Calculations on MgCo₂S₄ (Fd3̄m, cubic) with DFT-LDA yield a ΔHf of -0.8 eV per atom.
With DFT-LDA, we obtain for Ge₁₈SnSi (Cm, monoclinic) a ΔHf of 0.0 eV per atom.
Calculations on orthorhombic ZnSiN₂ with optB88-vdW (remark: doubtful: it includes the strain energy of another functional's geometry) yield a ΔHf of -1.0 eV per atom.
Calculations on AgAsO₃ (C2/c, monoclinic) with PBE+D3 (remark: doubtful: it includes the strain energy of another functional's geometry) yield a ΔHf of -0.8 eV per atom.
With DFT-LDA, we obtain for Ge₃Hf₃N₈ (C2, monoclinic) a ΔHf of -1.0 eV per atom.
Calculations on Sn₂Ge₃Se₂S₃ (Cm, monoclinic) with DFT (PBEsol) yield a ΔHf of -0.3 eV per atom.
Calculations on a sheet of 2H-TaS₂ (P6₃/mmc, hexagonal) (1 ML) with PET-OMAD-S (machine-learned potential) (remark: doubtful: it includes the strain energy of another functional's geometry) yield a ΔHf of -1.1 eV per atom.
With DFT (PBE), we obtain for TaMo3S5Se3 (Pm) (remark: doubtful: it includes the strain energy of another functional's geometry) a ΔHf of -0.8 eV per atom.
With PBE+D3(BJ), we obtain for AlB2-type MgB2 (P6/mmm) (remark: doubtful: it includes the strain energy of another functional's geometry) a ΔHf of -0.2 eV per atom. In the lab, it shows a formation enthalpy of -55.66 kJ/mol (calorimetry).
Calculations on GaAl₂As₃ (Imm2, orthorhombic) with DFT (PBEsol) yield a ΔHf of -0.4 eV per atom.
With vdW-DF-cx, we obtain for LiAlS₂ (R3m, rhombohedral) (remark: doubtful: it includes the strain energy of another functional's geometry) a ΔHf of -1.2 eV per atom.
With DFT-LDA, we obtain for ZrBr₄ (P2/c, monoclinic) a ΔHf of -1.8 eV per atom. In experiments on ZrBr4 (Pa-3), the formation enthalpy is -803 kJ/mol (298 K).
With DFT (PBEsol), we obtain for a sheet of SnPtSe₄ (C2/m, monoclinic) (1 ML) (remark: doubtful: it includes the strain energy of another functional's geometry) a ΔHf of -0.4 eV per atom.
With DFT-LDA, we obtain for PtCoGeSi (P4mm, tetragonal) (remark: doubtful: it includes the strain energy of another functional's geometry) a ΔHf of -0.4 eV per atom.
Calculations on Pt₄SeS₇ (P3m1, trigonal) with PET-OMat-S+D3(BJ) (machine-learned potential) yield a ΔHf of -0.5 eV per atom.
With DFT (PBE), we obtain for Ba₂SrZr₂SnO₉ (Cmmm, orthorhombic) a ΔHf of -2.9 eV per atom.
With PW91, we obtain for TiNiGe2 (Pmn21) (remark: doubtful: it includes the strain energy of another functional's geometry) a ΔHf of -0.3 eV per atom.
With DFT (PBE), we obtain for orthorhombic CsAgCl₂ a ΔHf of -1.3 eV per atom.
Calculations on Ba₄Ge₂Se₄Te₃S (Pm, monoclinic) with RPBE (remark: doubtful: it includes the strain energy of another functional's geometry) yield a ΔHf of -1.2 eV per atom.
With PET-OMat-S (machine-learned potential), we obtain for HfTiNbN₃ (Imm2, orthorhombic) a ΔHf of -1.5 eV per atom.
Calculations on SnGeSe₃S (Pm, monoclinic) with PET-OMAD-S (machine-learned potential) (remark: doubtful: it includes the strain energy of another functional's geometry) yield a ΔHf of -0.3 eV per atom.
With optB88-vdW, we obtain for Pd₂TeSe₃ (P2₁, monoclinic) (remark: doubtful: it includes the strain energy of another functional's geometry) a ΔHf of -0.2 eV per atom.
Calculations on a sheet of MgZnAsCl (P3m1, trigonal) (1 ML) with DFT-LDA (remark: doubtful: it includes the strain energy of another functional's geometry) yield a ΔHf of -0.7 eV per atom.
Calculations on SnSi₅ (P3m1, trigonal) with DFT (PBEsol) yield a ΔHf of 0.1 eV per atom.
Calculations on GaAlPSb (P3m1, trigonal) with PBE+D3(BJ) (remark: doubtful: it includes the strain energy of another functional's geometry) yield a ΔHf of -0.2 eV per atom.
With SevenNet-l3i5+D3(BJ) (machine-learned potential), we obtain for HgSbAsO₆ (P312, trigonal) a ΔHf of -1.1 eV per atom.
With DFT (PBE), we obtain for chalcopyrite MgSiN₂ (I4̄2d, tetragonal) a ΔHf of -1.2 eV per atom.
With r2SCAN meta-GGA, we obtain for Hf2ZrTiO8 (P-42m) (remark: doubtful: it includes the strain energy of another functional's geometry) a ΔHf of -3.7 eV per atom.
With LDA+SOC, we obtain for a sheet of GeSb2SeTe3 (R3m) (1 layer) (remark: doubtful: it includes the strain energy of another functional's geometry) a ΔHf of -0.1 eV per atom.
With optB86b-vdW, we obtain for HfGeSi₄N₈ (Pm, monoclinic) (remark: doubtful: it includes the strain energy of another functional's geometry) a ΔHf of -1.0 eV per atom.
Calculations on Nb₅W₃C₈ (I4/mmm, tetragonal) with PET-OMat-S (machine-learned potential) yield a ΔHf of -0.2 eV per atom.
With revPBE+D3(BJ), we obtain for LiAg₂Cu₂Cl₅ (Cm, monoclinic) (remark: doubtful: it includes the strain energy of another functional's geometry) a ΔHf of -0.6 eV per atom.